Computed values

GaAl2B2As5 in #160, using the InAl2B2As5 cell parameters; HSE06; calculated smallest direct gap: 0.884 eV
K3Ag3Bi2 in #166; PBEsol (remark: doubtful); static dielectric constant ε_0: 16.4
Sc2SiGe in #38, +2.25% shear deformation between [010] and [001]; MS2; electronic density of states near the Fermi level (within about 0.2 eV): 0.478 states/eV per atom; average v_F: 4.697 10⁵ m/s
Cd2PtO4 in Pbam; r2SCAN; E_f: -1.06 eV/atom
stannite Cu2HgGeS4; vdW-DF3-opt1; atomic volume: 19.7 Å³ per atom; vs experiment: volume 19.84 Å³/atom (diffraction)
Sr2ZnO2ClBr in #107; MACE-MPA-0 (machine-learned potential); bulk modulus K: 34 GPa
Ba2SrNP in #123; PBEsol; lowest ω_opt(Γ) (< 0 if imaginary): -121.6 1/cm
LaRhNiGa2 in #119, using the SrRhNiGa2 cell parameters; PBEsol; ρ_ab (phonon-limited, 300 K): 59.90 μΩ cm; phonon resistivity ρ_ph parallel to c at room temperature: 20.11 μΩ cm; λ: 0.608; electronic mean free path ℓ at room temperature: 4.027 nm
Ti5W in Cmmm; EAM (force field); atomic volume: 17.4 Å³ per atom
ScC3O6H3 in #160; LDA (remark: doubtful: it includes the strain energy of another functional's geometry); E_f: -1.57 eV/atom
ReRh2 in #63; vdW-DF3-opt1; atomic volume: 13.9 Å³ per atom
NiCuAl in #63, (010) in-plane biaxial strain of +2.4%, no out-of-plane cell relaxation; HSE06; calculated band-gap energy: 0.00 eV